First-principles data

DFT-PBEsol gives wurtzite AlSb (at the lattice parameters of GaSb) a C33 of 116.2 GPa, a C44 of 22.90 GPa, a Poisson's ratio from the Hill-averaged bulk and shear moduli of 0.289, a vL (polycrystal) of 4.763 km s⁻¹, an aggregate shear-wave velocity VS of 2.592 km s⁻¹ and a θD from the mean sound velocity of 280.0 K. In the lab, unstrained AlSb (F-43m) shows a longitudinal speed of sound of 4.91 km/s, a transverse speed of sound of 2.84 km/s and a Debye temperature of 292 K (referred to 0 K). In the lab, unstrained AlSb (zincblende, F-43m) shows a Poisson's ratio of 0.33.

DFT-PBE gives Cd₄YPO₄ [P4/mmm] an atomic volume of 17 Å3/atom.

DFT-PBEsol gives Os₂LuSi₂ [I4/mmm] an atomic volume of 16 Å3/atom.

DFT-PBE gives Rb4SnO4 [P-1] a unit cell dimension a of 6.913 Å, a lattice constant b of 6.920 Å, a c of 10.28 Å, a theoretical density of 4.077 g/cc and an avg. NN distance rNN of 2.379 Å. Experimentally, Rb4SnO4 (P-1) has a = 6.773, b = 6.776, c = 10.122 Å (diffraction, on the paper's own axes).

MACE-MPA-0 (machine-learned potential) gives HfGeO4 [P-4m2] a lowest zone-center optical phonon frequency (negative if imaginary) of 37.38 cm^-1.

WC predicts that Pb2AsVO6 [Amm2] has a mh* (harmonic average over directions) of 0.576 m0.

MACE-MPA-0 (machine-learned potential) gives AgLiTe [P4/nmm] an atomic volume of 21 Å3/atom.

DFT-r2SCAN predicts that NiPtCoFe [Pm] (-2.25% uniaxial strain parallel to [100]) has a N(E) within ~0.4 eV of EF of 0.768 states/eV per atom, a spin polarization near EF of -60.03 % and a maximum local spin moment of 3.055 Bohr magnetons.

DFT-PBE gives PtGe [P2₁3] an atomic volume of 17 Å3/atom. Experimentally, PtGe (Pnma) has a volume of 16.14 Å³/atom (diffraction).

DFT-PBEsol predicts that anti-NiAs-type NbN (+3% uniaxial strain parallel to [0001]) (remark: without LO-TO splitting) has a top zone-centre optical mode of 631 cm^-1.

DFT-PBE predicts that Sn₂Cu₂Au₃Ag [Pm] (biaxial ε∥ = +1.5%, (001) plane) has an atomic volume of 19 Å3/atom.

DFT-PBE predicts that CuAlO2 [P4/mmm] (at 12 GPa) has an atomic volume of 10 Å3/atom. In experiments on CuAlO2 (R-3m) at ambient pressure, the volume is 10.04 Å³/atom (diffraction).

DFT-PBE gives a sheet of AuHO2 (+1.5% uniaxial strain along a shortest lattice vector) (remark: doubtful) a unit cell dimension a of 3.127 Å.

DFT-PBE predicts that Mn₆TiGe₆ [P6/mmm] has a net spin moment of 0.9 μB per atom.

MACE-MPA-0 (machine-learned potential) predicts that AlCuCo [Imma] (under 8 GPa) has an atomic volume of 12 Å3/atom.

DFT-PBEsol predicts that FeMnNi [I4mm] (remark: not the ground state) has a net spin moment of 1.2 μB per atom.

DFT-PBE gives MnPtPdNi5 [Pmmm] a net spin moment of 0.8 μB per atom.

DFT-PBE gives PbNi₄CoLu [Pnma] an atomic volume of 14 Å3/atom.

HSE03 gives ordered CoSe₀.₅S₀.₅ [P6̄m2] a calculated E_gap of 0.0 eV.

DFT-PBEsol gives NaPSeTe [R3m] (remark: without LO-TO splitting) a top zone-centre optical mode of 302 cm^-1.

DFT-PBEsol gives Nb₂HfN₃ [P3̄m1] (at the lattice parameters of HfZr₂N₃) a N(E) within ~0.2 eV of EF of 0.458 states/eV per atom.

optB88-vdW gives GaAuSe₂ [P3m1] a N(E) within ~0.2 eV of EF of 0.302 states/eV per atom.

MACE-MPA-0 (machine-learned potential) predicts that anti-CdI2-type W₂C (biaxial ε∥ = -1.6%, (0001) plane) has an E_strained − E_unstrained of 8.168 meV atom⁻¹ and a mean in-plane normal stress in the tension-positive convention of -6.498 GPa.

DFT-PBE gives Y3Sc4AlN8 [Pm] (remark: doubtful: the gap is so narrow that the bands may be inverted) a mh* (harmonic average over directions) of 0.452 m0.

DFT (LDA) predicts that GaAl3O6 [Cm] has a mh* (harmonic average over directions) of 4.276 m0.

DFT-r2SCAN predicts that In2GaAs2Sb [P-3m1] (-2.4% biaxial strain in the (0001) plane) (remark: doubtful) has a N(E) within ~0.2 eV of EF of 0.411 states/eV per atom and an E_strained − E_unstrained of 9.849 meV atom⁻¹.

DFT-PBEsol gives MnTe [P63/mmc] (at 4 GPa) a volume change of -9.918 %.

DFT-PBEsol gives ZnNa₆S₄ [P6₃mc] a mh* (harmonic average over directions) of 0.707 m0.

DFT-PBEsol predicts that WNb [R3̄m] has a formation energy of 0.4 eV atom⁻¹.

DFT-PBE gives TiSiO₄ [F4̄3m] a lowest zone-center optical phonon frequency (negative if imaginary) of 23.02 cm^-1.

DFT (LDA) predicts that Sc2BiFeO6 [R3] (+1.5% biaxial strain in the (11-20) plane) has a net spin moment of 0.5 μB per atom.

DFT-PBE predicts that a sheet of AlCuI₄ has a lowest zone-center optical phonon frequency (negative if imaginary) of -35.00 cm^-1.